With r2SCAN meta-GGA, we obtain for MgMoO4 (space group Cmcm) (remark: without LO-TO splitting) a highest optical phonon frequency at Γ of 966 cm^-1.

In experiments on unstrained ScVO4 (I41/amd), the highest zone-centre phonon is 914.2 cm⁻¹ (powder, Raman). With MACE-MPA-0 (machine-learned potential), we obtain for ScVO4 (space group I4_1/amd) (same cell size and shape as DyVO4) (remark: without LO-TO splitting) a highest optical phonon frequency at Γ of 817 cm^-1.

Calculations on CdPb2S3 (space group Immm) ((001) plane strained biaxially by +1.6%, remaining dimensions unchanged) with r2SCAN meta-GGA (remark: without LO-TO splitting) yield a highest optical phonon frequency at Γ of 227 cm^-1.

Calculations on MoSi2-type Zr2Pd (space group I4/mmm) (+1.5% shear strain between [110] and [001]) with DFT (PBEsol) (remark: without LO-TO splitting) yield a highest optical phonon frequency at Γ of 229 cm^-1.

Experimentally, LiNbO3 (R-3) at ambient pressure has a highest zone-centre phonon of 738 cm⁻¹ (powder, Raman scattering). Calculations on ferroelectric LiNbO3 (space group R3c) (at 3 GPa) with DFT (PBEsol) (remark: without LO-TO splitting) yield a highest optical phonon frequency at Γ of 886 cm^-1.

With PET-OMAD-S (machine-learned potential), we obtain for Mg6Ga2N (space group Fm-3m) (remark: without LO-TO splitting) a highest optical phonon frequency at Γ of 485 cm^-1.

With rVV10, we obtain for AlBN2 (space group Pm) (+2% [100] uniaxial strain, lateral dimensions fixed) (remark: without LO-TO splitting) a highest optical phonon frequency at Γ of 1385 cm^-1.

With DFT (PBEsol), we obtain for Ni3Zn3Ge (space group R-3m) (remark: without LO-TO splitting) a highest optical phonon frequency at Γ of 293 cm^-1.